Calculated properties

Crystal	Symmetry	Case	Method	Remark	Result	lab value
LaAuOSe	P4/nmm	-	vdW-DF-C09	-	average volume per atom 19 Å³/atom	-
Nb4AuAlC2	P-6m2	-	r2SCAN meta-GGA	-	DOS near EF (about ±0.2 eV) 0.364 states/eV per atom	-
Sr2Ir3Ge	R-3m	-	DFT (PBEsol)	-	elastic tensor component C33 214.1 GPa; elastic tensor component C44 34.38 GPa; free-carrier plasma energy averaged over all directions 3.662 eV; intraband plasma energy for polarisation parallel to the basal plane 3.608 eV; Drude ħω_p (c-axis component) 3.768 eV; directionally averaged resistivity–mean free path product 16.26 10⁻¹⁶ Ω m²	-
Mg2TiSe4	Fd-3m	at 1.5 GPa	r2SCAN meta-GGA	-	calculated lowest direct bandgap 1.669 eV	-
TaPd2	Immm	-	PET-OMat-S (machine-learned potential)	-	lowest zone-center optical phonon frequency (negative if imaginary) 117.9 1/cm	-
SiTe2	Ibam	+1.5% biaxial strain in the (001) plane	r2SCAN+D3(BJ)	-	calculated energy band gap 0.5 eV	-
tetragonal germanium dioxide	-	+1% [110] uniaxial strain	PET-OMat-S (machine-learned potential)	-	average volume per atom 10 Å³/atom	unstrained GeO2 (P42/mnm): volume = 9.23 Å³/atom (diffraction)
Mg3Zn2Se5	I-4m2	-	SevenNet-l3i5 (machine-learned potential)	-	formation energy per atom -1.0 eV/atom	-
MoTi2SiC4	P3m1	-	r2SCAN meta-GGA	-	average volume per atom 12 Å³/atom	-
zinc metavanadate	Amm2	-	MACE-MPA-0 (machine-learned potential)	-	average volume per atom 16 Å³/atom	ZnV2O6 (C2): volume = 11.07 Å³/atom (diffraction)
beta-beryllium oxide	-	+2.4% (100) biaxial strain	PET-OMat-S+D3(BJ) (machine-learned potential)	-	lattice thermal conductivity at 300 K, averaged over x, y and z 177.3 W m⁻¹ K⁻¹; κL perpendicular to c at 300 K 142.6 W m⁻¹ K⁻¹; c-axis lattice thermal conductivity at 300 K 246.8 W m⁻¹ K⁻¹; average κL at 300 K (isotopically pure) 178.9 W m⁻¹ K⁻¹	unstrained BeO (P63mc): thermal conductivity = 210 W/(m K) (300 K); unstrained BeO (bromellite, P63mc): thermal conductivity = 370 W/(m K) (in the basal plane)
Ga6Se5S	P3m1	+0.8% [1-100] uniaxial strain	PET-OMAD-S+D3(BJ) (machine-learned potential)	-	strain energy per atom 0.417 meV/atom; σ_uniaxial (tensile > 0) 0.715 GPa	-
BePbSSe	R3m	-	r2SCAN meta-GGA	-	formation energy per atom -0.6 eV/atom	-
Rb2Sn2PSb	P3m1	-	optB86b-vdW	-	direction-averaged hole mass mh (harmonic mean) 0.224 m₀	-
MoAg3	Pmmm	-	r2SCAN+rVV10	-	DOS near EF (about ±0.2 eV) 0.633 states/eV per atom	-
MgGa2PbN4	I-42m	-	DFT-LDA	-	calculated lowest direct bandgap 0.603 eV	-
Ruddlesden-Popper Ba2SnO4	I4/mmm	+0.5% uniaxial strain along [001]	DFT (PBEsol)	-	strain energy per atom 0.182 meV/atom; σ_uniaxial (tensile > 0) 0.801 GPa	-
InGaAs2	Cm	-	HISS	-	calculated energy band gap 1.1 eV	Ga0.5In0.5As (alloy, F-43m): band gap = 0.81 eV
Zr3As	Pm-3n	-	r2SCAN meta-GGA	-	average volume per atom 20 Å³/atom	-
CdSnPAs	I212121	+1% (100) biaxial strain	HSE06 hybrid DFT	-	average volume per atom 27 Å³/atom	-
ScSbO4	Cmmm	-	LAK	-	formation energy per atom -2.7 eV/atom	-
MgLaNO	P4/mmm	-	DFT (PBEsol)	-	formation energy per atom -1.8 eV/atom	-
Al5P3Sb2	R3m	-	r2SCAN meta-GGA	-	conduction-band effective mass 0.36 m₀	-
TiSnO4	I-4m2	ε_biax = +4.5% in the (001) plane, all other strains zero	M08-HX	-	calculated lowest direct bandgap 7.345 eV	-
Ag2P2O7	C2/m	-	HSE06 hybrid DFT	-	calculated lowest direct bandgap 0.767 eV	-
YZn5Sb	P4/mmm	-	DFT (PBEsol)	-	DOS near EF (about ±0.2 eV) 0.469 states/eV per atom; arithmetic mean of the Voigt and Reuss shear moduli 31.51 GPa; polycrystalline Young's modulus (Hill) 81.65 GPa; elastic tensor component C11 96.47 GPa; elastic tensor component C12 55.27 GPa; elastic tensor component C13 42.23 GPa	-
B2 YRh	Pm-3m	-	r2SCAN meta-GGA	-	average volume per atom 20 Å³/atom	volume = 19.77 Å³/atom (diffraction)
MgCN2	R-3m	-	DFT-LDA	-	average volume per atom 11 Å³/atom	-
CaCoPtO6	P312	on the lattice of CaIrPtO6	r2SCAN meta-GGA	without LO-TO splitting	maximum zone-center phonon frequency (no LO-TO splitting) 636 1/cm	-
NaLuAs2O6	R3	-	r2SCAN+D3(BJ)-ATM	-	lowest zone-center optical phonon frequency (negative if imaginary) -99.25 1/cm; average high-frequency dielectric constant 4.735; isotropically averaged refractive index n(λ → ∞) 2.176	-
Au2In3Sn	R3m	-	PET-OMAD-S (machine-learned potential)	without LO-TO splitting	maximum zone-center phonon frequency (no LO-TO splitting) 131 1/cm	-
BaCuTe2	I-4m2	-	SevenNet-l3i5 (machine-learned potential)	-	lowest zone-center optical phonon frequency (negative if imaginary) 47.99 1/cm	-